First-principles data

crystal  space group  system  method  remark  result  experiment
Y2ScInN4  C2/m  neutral Y vacancy (site 1 of 2), 32-atom cell  HSE06  -  calculated maximum gap around the Fermi energy 1.709 eV; calculated energy gap between occupied and unoccupied states 0.000 eV; net magnetic moment of the simulation cell (spin only) 3 μB; largest local spin magnetic moment μ_spin 0.448 μB  -
Sr4Mg3  No. 65  Li substitutional on Mg (Li(Mg)), 1 in 12  PBEsol  -  electronic density of states near the Fermi level (within about 0.4 eV) 1.076 states/eV per atom  -
Rh2AgSn4 (10-11)  No. 166  3.6 Å film  HSE06  -  work function 4.25 eV  -
ZrMnGa5  No. 123  Al substitutional on Ga (Al(Ga)) (12-fold site), 1 in 20  r2SCAN  -  electronic density of states near the Fermi level (within about 0.4 eV) 0.381 states/eV per atom; degree of spin polarisation around EF -8.04 %; net magnetic moment of the simulation cell (spin only) 9.422 μB; largest local spin magnetic moment μ_spin 2.754 μB  -
Sb2SeTe2  P-1  -  PET-OMAD-S+D3(BJ) (machine-learned potential)  -  volume 28.0 Å³/atom  Sb2SeTe2 (R-3m): volume = 30.32 Å³/atom (302 K, diffraction)
Ti2Sn3S6Se4  C2/m  sheet, 2 layers  rVV10  -  work function 6.07 eV  -
ordered PbS0.2Te0.8  No. 166  -  PET-OMat-S (machine-learned potential)  -  G_VRH 19.12 GPa; Young's modulus (Voigt–Reuss–Hill average) 49.38 GPa; stiffness matrix element C11 63.84 GPa; stiffness matrix element C12 23.87 GPa; stiffness matrix element C13 31.83 GPa; stiffness matrix element C33 52.59 GPa  -
CaLa2CBi  No. 123  B substitutional on C (B(C)), 25% B  HSE06  -  electronic density of states near the Fermi level (within about 0.4 eV) 0.391 states/eV per atom  -
hR24-tungsten triboride  -  -  PBEsol  -  electronic density of states near the Fermi level (within about 0.4 eV) 0.105 states/eV per atom  -
Mg3WO6  No. 148  Mo substitutional on W (Mo(W)) (site 1 of 2), 1 in 4  HSE06  -  calculated maximum gap around the Fermi energy 4.093 eV; calculated energy gap between occupied and unoccupied states 4.093 eV  -
BaPbTa15O32  No. 146  -  HSE06  -  E_f -2.75 eV atom⁻¹  -
Sc4Ru3Fe (100)  No. 139  11.2 Å film  PBEsol  -  magnetization M 0.27 μB/atom  -
Al5InAs6  P31m  -  PBEsol  doubtful  electron band mass 0.13 m_0  -
TiPd3 (100)  No. 139  3.9 Å film  r²SCAN+rVV10  -  E_surf 2.23 J/m^2  -
CoFe (110)  No. 221  7.9 Å film  LDA  -  magnetization M 2.16 μB/atom  -
K4W2OCl10  I4/mmm  neutral K vacancy (10-fold site), 34-atom cell, from the pure elements  PET-OMAD-S (machine-learned potential)  -  energy of formation 2.47 eV  -
Mo3CAs  No. 63  -  HSE06  -  electronic density of states near the Fermi level (within about 0.4 eV) 0.552 states/eV per atom  -
C15 ScIr2  Fd-3m  Lu substituting for Sc, 1 in 8  vdW-DF  -  electronic density of states near the Fermi level (within about 0.4 eV) 0.774 states/eV per atom  -
Zr6FeAl2  No. 189  -  LDA  -  electronic density of states near the Fermi level (within about 0.4 eV) 1.055 states/eV per atom  -
Y8SiBi3Te4  R-3m  -  HISS  -  electronic density of states near the Fermi level (within about 0.4 eV) 0.299 states/eV per atom  -
Sc2ZrN3 (11-20)  No. 164  9.5 Å film  HSE06  -  calculated electronic band gap 0.00 eV  -
Hf2VPt  P4/mmm  (110) surface, 6.9 Å film  r2SCAN  -  work function 4.05 eV  -
Mg3Cd3S4Te2  No. 8  Li substitutional on Mg (Li(Mg)) (site 1 of 3), 1 in 9  HSE06  -  calculated maximum gap around the Fermi energy 1.621 eV; calculated energy gap between occupied and unoccupied states 0.000 eV  -
SrBi2O4  No. 12  H substitutional on O (H(O)) (site 3 of 4), 1 in 16  rVV10  -  substitution energy E_sub 4.01 eV  -